Fe5Ni4 (space group I4/mmm) was studied in r²SCAN, where its atomic volume equals 11 Å^3/atom.

G-phase Cr₆Ni₁₆Si₇ was studied in r²SCAN, where its atomic volume equals 12 Å^3/atom.

Fe₆CoAl (space group P4/mmm, No. 123) was studied in r²SCAN, where its atomic volume equals 12 Å^3/atom.

Within r²SCAN, Cd₂Nb₂O₇ (cadmium niobate) (space group Fd3̄m, No. 227) is found to have an atomic volume of 13 Å^3/atom. In experiments on it, the volume is 12.67 Å³/atom (diffraction).

Within r²SCAN, ZrFe₄Al₈ (space group I4/mmm, No. 139) is found to have an atomic volume of 14 Å^3/atom.

Within r²SCAN, Gd₅Pb₃ (space group P6₃/mcm, No. 193) is found to have an atomic volume of 31 Å^3/atom.

CoNi₃ (space group R3̄m, No. 166) was studied in r²SCAN, where its atomic volume equals 11 Å^3/atom.

Within r2SCAN+rVV10, HgPtTeO₆ (space group P3̄1c, No. 163) is found to have an atomic volume of 13 Å^3/atom.

Ti4MoC4N (space group R-3m) was studied in r²SCAN, where its atomic volume equals 10 Å^3/atom.

BaCrS2 (space group P4/nmm) was studied in r²SCAN, where its atomic volume equals 24 Å^3/atom.

Within r²SCAN, Li₄ZnN₂ (space group R3̄m, No. 166) is found to have an atomic volume of 10 Å^3/atom.

quaternary Heusler VFeCoAl (space group F4̄3m, No. 216) was studied in r²SCAN, where its atomic volume equals 12 Å^3/atom.

OsBr₂F₂ (space group Cmmm, No. 65) was studied in r2SCAN+rVV10, where its atomic volume equals 20 Å^3/atom.

Within r2SCAN+U, FeP₄O₁₁ (iron(II) ultraphosphate) (space group P1̄, No. 2) is found to have an atomic volume of 13 Å^3/atom. Experimentally, FeP4O11 (P-1) has a volume of 12.67 Å³/atom (293 K, diffraction).

Within r²SCAN, Zr3Ti2Ga3 (space group P63/mcm) is found to have an atomic volume of 19 Å^3/atom. Measurements on Zr3Ti2Ga3 (P63/mcm) find a volume of 18.94 Å³/atom (diffraction).

rock salt cadmium(II) selenide was studied in r²SCAN, where its atomic volume equals 23 Å^3/atom. When CdSe (P63mc) is measured, the volume is 28.05 Å³/atom (diffraction).